According to r2SCAN+rVV10, a capacitor at V = 0 (film: wurtzite Al$_{0.67}$Sc$_{0.33}$N (0001), both electrodes: TiN (111) with Ti termination) (thickness 10 cation layers, zigzag-chain ordering of the minority cation, B1-TiN strained to the film's in-plane lattice, single domain, abrupt interfaces, P pointing from the first layer to the last) (remark: not checked against measurements; the electrode is strained by up to 5.6%) has a LDOS at E$_{F}$ (cation plane 7) of 0.00019 per eV per cation, a LDOS at E$_{F}$ (cation plane 8) of 0.00098 per eV per cation, a LDOS at E$_{F}$ (cation plane 9) of 0.0069 per eV per cation and a LDOS at E$_{F}$ (cation plane 10) of 0.023 per eV per cation.

At the r2SCAN on HSE06 geometries level, a substitutional arsenic impurity at the nitrogen site (As$_\text{N}$) in 2H-aluminum nitride (charge +2, spin 1, about Cs symmetry, nucleus: Al with 3 N at 1.83 to 1.85 Å and 1 As at 2.37 Å, 2.37 Å from the atom with the most spin, mean of 2 alike) (remark: the isotropic part lacks core polarization) shows an isotropic ²⁷Al HFCC of -6.59 MHz and a b(²⁷Al) = (A$_{∥}$ − A$_{iso}$)/2 of 4.73 MHz.

According to transition-state theory on rev-vdW-DF2//r2SCAN+rVV10, the etch step (*Si)2(*SiH)SiF + HF(g) → (*Si)2SiF2 + *SiH2 (HF breaking the Si-Si dimer bond; biaxially strained by -2%) on Si(100)-(2×1) slab fully H-capped at the dimers, one H per dimer atom (in-plane supercell area: 1.14 nm2) (remark: r2SCAN+rVV10 missed its lab check on barriers) has a log10 of the reaction rate per free site (s⁻¹) from the gas at 1 Torr and 25 °C of -14.4, a log10 of the reaction rate per free site (s⁻¹) from the gas at 1 Torr and 250 °C of -6.8, a log10 of the reaction rate per free site (s⁻¹) from the gas at 1 Torr and 600 °C of -2.7, a log10(k/s⁻¹) from the adsorbed state at 25 °C of -9.7, a log10(k/s⁻¹) from the adsorbed state at 250 °C of -0.2 and a log10(k/s⁻¹) from the adsorbed state at 600 °C of 4.9.

At the PBEsol + Kubo-Greenwood level, randomly placed Al vacancies in scandium trialuminide (Pm$\bar{3}$m, No. 221) (5.8 defects per 100 lattice sites, i.e. 8% of the Al sublattice, static lattice, directionally averaged) (remark: not checked against measurements) shows a residual resistivity ρ$_{0}$ of 68.7 μΩ-cm and a ρ$_{res}$/c (c = defect concentration) of 12 μΩ cm per % of sites.

At the DFT (LDA) level, monoclinic (P21/c) ZrO2 with La on 12.5% of the cation sites and Ta on 12.5% of the cation sites (stress-free, one quasi-random Zr24La4Ta4O64 cell) shows a mean static relative permittivity at constant strain of 21.8, a smallest principal static relative permittivity, strain-clamped of 17.3, an intermediate principal static dielectric constant (strain-clamped) of 22.9 and a highest principal static k value at fixed strain of 25.3.

At the transition-state theory on r2SCAN+rVV10 level, the reaction O-H* + HfCp(OMe)3 → O-Hf(C5H5)(OMe)2* + MeOH (HfCp(OMe)3 = (cyclopentadienyl)trimethoxohafnium) on amorphous HfO$_{2}$ with 6.7 OH/nm² (1.19 nm² surface unit cell, gas-phase pressure of 10 Pa) (remark: not checked against measurements; includes a surface proton's move; one patch of a glass that a learned potential made) shows an activation energy from the local Arrhenius slope for gaseous product desorption at 250 °C of 0.49 eV, a log₁₀ of the Arrhenius prefactor for desorption of the gaseous reaction product, in s⁻¹, at 250 °C of 17.0 and a log10 of the rate coefficient for desorption of the gaseous product in s⁻¹ at 250 °C of 12.3.

At the r2SCAN on r2SCAN+rVV10 geometries level, a surface Ru atom (bonded to O and 9 Ru, and to C and F of the adsorbate; 1.0 Å below the adsorbate-free surface's top heavy atom) beside reacted CF2 (split into CF (on Ru) and F (on Ru)) on Ru(0001), with a quarter layer of O in hcp hollows (2×2) (coverage 0.99 per nm²) (remark: other products may be lower) shows a ground-state q$_{Bader}$(Ru) of 0.50 e and a q$_{Bader}$(Ru) with the core hole (hole charge included) of 0.15 e.

According to DFT-r2SCAN, As substituting for Si at the coincidence interface of C54 TiSi2(001) with Ti-terminated TiN(111) (substituting on the most open Si site, one solute atom per 1.38 nm², matched at 7:19 surface cells, rotated by 4.2°, TiN strained by -3.1% and -3.6%, with a the shortest axis and c the longest) (remark: not checked against measurements; an idealized interface, with no sites tried inside the TiN; may not be fully relaxed; the host has moments that may be an artifact; the interface was relaxed in a higher electronic state) has an impurity segregation energy with respect to a substitutional lattice site in bulk TiSi$_{2}$ (negative if bound) of -0.18 eV.

At the ωB97M-V//ωB97X-D3(BJ) level, the gas-phase reaction CoCp(CO) + B(OH)(OSiH3)2 → CoH(OB(OSiH3)2)Cp(CO) (second reactant: a molecular model of boron's hydroxyl; surface modeled: silica) (remark: not checked against measurements) shows an enthalpy of reaction at 298 K of 19.6 kJ/mol, a Gibbs free energy of reaction at 100 °C and 1 bar of 96.2 kJ/mol, a Gibbs free energy of reaction at 200 °C and 1 bar of 117.5 kJ/mol, a Gibbs free energy of reaction at 300 °C and 1 bar of 138.8 kJ/mol and a Gibbs free energy of reaction at 400 °C and 1 bar of 160.0 kJ/mol.

According to ωB97M-V//r2SCAN+rVV10, NH$_{2}$(ads) on a-SiO$_{2}$, OH site density 4.1 /nm² (molecular adsorption, coverage 0.69 nm⁻²) (remark: the same calculation in r2SCAN+rVV10 missed its lab check; one small patch, and a learned potential made the glass; the surface is metastable, as it has a lower form) has an E$_{ad}$ (negative values indicate attraction to the surface) of -0.68 eV.

At the r2SCAN+rVV10 level, AgTaO$_{3}$ perovskite (R$\bar{3}$c phase, no external stress) (remark: not checked against measurements) shows a ⟨Ag–X⟩ bond length of 2.627 Å, a shortest bond distance involving silver of 2.417 Å, an ECoN(Ag) of 8.7, a max. Ag displacement from ideal site of 0.00 Å, a ⟨Ta–X⟩ bond length of 1.987 Å and a shortest bond distance involving tantalum of 1.987 Å.

At the ωB97X-D3(BJ) level, gaseous InCl2(NiPr2)⁺ (doublet, cation of: dichloro(diisopropylamido)indium) shows an In partial atomic charge (Hirshfeld) of 0.69 e, a Hirshfeld charge on each Cl atom of -0.16 e, a Hirshfeld charge on the diisopropylamido ligand of 0.62 e, a Hirshfeld spin population ρ$_{spin}$(In) of 0.02, a Hirshfeld spin on each Cl of 0.00 and a Hirshfeld spin population on the diisopropylamido ligand of 0.98.

According to LAK, O_i in the Ru(0001)/a-SiO$_{2}$/Ru(0001) stack with 1.1 excess O per nm² (within the electrode, d = 3.5 Å from interface 1, 10.5×10¹³ cm^-2) (remark: one site in one model; only its sign was checked against measurements) has a ΔSBH for electrons (positive = increase in effective work function) of -0.08 eV.

According to RPBE//rev-vdW-DF2, the reaction CH3C* → CH3* + C* on Si-terminated ZrSi2(021) (axes c < a < b) (remark: not checked against measurements) has a reaction energy with each species adsorbed separately of -0.34 eV.

At the r2SCAN + Boltzmann transport with a constant mean free path level, Pt$_{5}$TlP (P4/mmm, No. 123) (r2SCAN-relaxed structure) (remark: this method missed its lab check) shows a Hall carrier density at 295 K from the absolute value of the average Hall coefficient of 1.08 ×10²² cm⁻³ and a Hall mobility per nm of mean free path at 295 K of 2.18 cm²/Vs.

According to RPBE//rev-vdW-DF2, the reaction HCO* → CH* + O* on Cu(111) (remark: not checked against measurements) has a reaction energy with each species adsorbed separately of 0.82 eV.

According to r2SCAN+rVV10, beryllium-substituted zincblende Al$_{0.75}$Sc$_{0.25}$N with a cation-site dopant fraction of 6.25% balanced by vacancies at 2.08% of the nitrogen positions (fully relaxed, single Al$_{33}$Sc$_{12}$Be$_{3}$N$_{47}$ SQS) has a unit-cell volume per cation site of 22.25 Å^3.

At the RPBE level, a single Mo adatom at a close-packed step, with Al in every second site of its edge, of Mo(110) (remark: the same calculation in r2SCAN+rVV10 missed its lab check on barriers; the adatom is metastable, as it's lower once it enters or rearranges the surface; the added element's arrangement is assumed) shows an E$_{a}$ for hopping on the upper terrace of 0.580 eV, a hop barrier for an adatom attached at the step's foot, moving along the step of 0.673 eV, a descent saddle-point energy for the hop mechanism, relative to the upper-edge adsorption site of 1.943 eV, a step-edge (Ehrlich–Schwoebel) barrier for interlayer hopping, descent saddle minus terrace saddle of 1.734 eV, a step-down diffusion barrier via atomic exchange, relative to the upper-edge site of 0.655 eV and an E$_{ES}$ (exchange), descent saddle relative to terrace saddle of 0.446 eV.

In the lab, La3Al (Pm-3m) shows a = 5.049 Å (single crystal, 40 K, single-crystal X-ray diffraction). At the DFT-PBEsol level, La$_{3}$Al (Pm$\bar{3}$m, No. 221) (remark: the lattice has imaginary phonons at 295 K in one or more functionals) shows a lattice constant a of 4.886 Å.

At the DFT-r2SCAN level, an O atom (bonded to 2 In and 1 Ga; to 3 In and 1 Ga without the defect; 1.46 Å from the defect) at interstitial H (charge +1; as a hydroxyl; nearest metals Ga at 2.4 Å, In at 2.7 Å, Ga at 2.8 Å, In at 2.9 Å and In at 3.1 Å) in a-InGaO (In:Ga = 1:1) (remark: such values missed their lab check; a learned potential made the glass; includes a lasting rearrangement of the glass) shows a ¹⁷O quadrupole coupling constant (C_Q) of 2.52 MHz and an asymmetry η$_{Q}$ of the quadrupole coupling tensor of 0.74.

According to DFT-r2SCAN, an O atom (bonded to 2 In and 1 Ga; 2.46 Å from the defect) at interstitial H (charge -1; as H on metal; nearest metals In at 1.8 Å, In at 2.0 Å, Ga at 2.4 Å, In at 2.9 Å and In at 3.5 Å) in amorphous In-Ga oxide (In:Ga = 3:1) (remark: not checked against measurements; a learned potential made the glass; usually not the lowest form at this charge; includes a lasting rearrangement of the glass; without the cell's charged background, about 0.2 eV higher per unit of positive charge; with the core hole its sign may differ) has an initial-state contribution to the O 1s binding energy shift from the average over O atoms in the defect-free film of -0.02 eV and an initial-state O 1s core-level shift (CLS) from the same atom's binding energy in the pristine structure of -0.02 eV.

At the r2SCAN-D4//ωB97X-D3(BJ) level, the gas-phase ion-pair formation e⁻ + Ir(SiH3)(CO) → Ir(SiH3)⁻ + CO⁺ + e⁻ (remark: not checked against measurements) shows a thermochemical onset at 0 K of 14.77 eV.

At the CCSD(T)//ωB97X-D3(BJ) level, gas-phase negative ion formation via e⁻ + SiCl$_{2}$BrI → SiClBrI + Cl⁻ (remark: not checked against measurements) shows a thermochemical onset at 0 K of 0.95 eV.

At the scalar-relativistic r2SCAN level, an isolated neutral Ni–Cs atom pair (minimum-energy electronic state among those found) shows an energy of the next electron configuration found above the lowest at 0.3 Å separation of 0.24 eV, an energy of the next electron configuration found above the lowest at 0.45 Å separation of 0.51 eV, an energy of the next electron configuration found above the lowest at 0.5 Å separation of 0.96 eV, an energy of the next electron configuration found above the lowest at 0.6 Å separation of 0.60 eV, an energy of the next electron configuration found above the lowest at 0.7 Å separation of 0.08 eV and an energy of the next electron configuration found above the lowest at 0.8 Å separation of 0.85 eV.

According to scalar-relativistic LDA, an isolated neutral He–Mn atom pair (lowest-energy state found, with respect to the isolated atoms) (remark: not checked against measurements) has an E$_{int}$ at R = 0.05 Å of 10023.1 eV, an E$_{int}$ at R = 0.07 Å of 6342.8 eV, an E$_{int}$ at R = 0.1 Å of 3752.5 eV, an E$_{int}$ at R = 0.125 Å of 2646.2 eV, an E$_{int}$ at R = 0.15 Å of 1962.5 eV and an E$_{int}$ at R = 0.2 Å of 1176.0 eV.

According to LDA on rescaled PBEsol geometries, the B step (close-packed, with a triangular microfacet) on the (111) surface of Rh (Fm-3m) (unreconstructed, one layer high, from the vicinal (331) surface with terraces 5.4 Å wide) (remark: the same calculation in r2SCAN+rVV10 missed its lab check) has a step energy per repeat unit along the edge of 569 meV and a step formation energy β per unit length of 214.2 meV/Å.

At the DFT-HSE06 level, wurtzite ZnO with 33.3% Cd on the cation sublattice (zero pressure, one Zn$_{32}$Cd$_{16}$O$_{48}$ SQS, single-domain state) (remark: the same calculation in r2SCAN+rVV10 missed its lab check) shows a d33 piezoelectric coefficient of 14.9 pm/V, a d31 piezoelectric coefficient of -7.0 pm/V, a d15 piezoelectric coefficient of -13.2 pm/V and a thin-film piezoelectric coefficient d33,f along c, substrate-clamped of 7.12 pm/V.

According to PBEsol ΔSCF on HSE06 geometries, a Si atom (bonded to 1 O at 1.70 Å and 2 Si at 2.38 to 2.39 Å; 0.0 Å from the defect's centre; 0.3 Å into the Si from the interface) at a Si dangling bond (backed by two Si and one O) (charge -1; 0.3 Å into the Si from the interface) in a stack of HfO$_{2}$ on (001) silicon (remark: atoms' shifts narrowly missed their lab check; one small model of the interface; the frozen core made Si's shifts 12% too large in test molecules) has a ΔE$_{B}$(Si 2p) referenced to the mean E$_{B}$ inside the Si without the defect of -0.44 eV, an initial-state term of the Si 2p XPS chemical shift, measured from the mean peak position within the Si layer of the defect-free model of -0.60 eV and a core-hole relaxation contribution to the Si 2p photoelectron binding-energy shift, with zero at the mean line inside the defect-free silicon of 0.16 eV.

According to harmonic transition-state theory on rev-vdW-DF2, the reaction CH3CH2CH2* → CH3CH2CH* + H* on Ni/Si-terminated NiSi(010) (axes b < a < c) (remark: this method missed its lab check on barriers) has a log10 of the forward rate constant in s⁻¹ at 200 °C of 0.9, a log10 of the forward rate constant in s⁻¹ at 300 °C of 3.1, a log10 of the forward rate constant in s⁻¹ at 400 °C of 4.6 and a log10(k$_{rev}$/s⁻¹) at 300 °C, per site at unit coverages of 1.6.

According to ωB97X-D3(BJ), gaseous Sn(SiCl3)Cl3⁺ (doublet, cation of: trichloro(trichlorosilyl)tin) has a R_Sn–Si of 2.796 Å, a distance from the tin centre to a ligand chlorine atom of 2.252 Å, a Cl-Sn-Cl bond angle of 116 ° and a Cl-Sn-Si bond angle of 102 °.

According to DFT (LDA), HfO$_{2}$ with the monoclinic P21/c structure, Ba acceptors on 3.12% of the cation sublattice, O-site vacancies (1.56%) providing charge compensation (Hf$_{31}$BaO$_{63}$ SQS supercell, one configuration, matched to the polar phase's (001) plane at +2% biaxial strain, own lowest-energy orientation) (remark: not checked against measurements) has a min(a$_{pc}$, b$_{pc}$, c$_{pc}$) of 5.078 Å, a middle pseudocubic lattice parameter of 5.085 Å and a longest cell edge in the pseudocubic setting of 5.306 Å.

According to HSE06 on r2SCAN+rVV10 geometries, a 5-layer stack of WSe2 in AbA BcB CaC AbA BaB stacking (stacking listed bottom to top, anions in uppercase) (remark: not checked against measurements) has a calculated band gap of 1.6 eV.